Within GGA-PBE, the (0001) surface of hexagonal LaCl3 (P63/m) (6.6 Å film) is found to have a computed smallest direct gap of 3.359 eV. As measured, bulk LaCl3 (P63/m) has a band gap of 7.0 eV.